How well do first-principles methods describe C4H6N7NaO2 (P21/c)?

Volume. Calculations give 9.37 Å³/atom with r2SCAN+rVV10. Measurements give 9.84 Å³/atom (163 K, diffraction).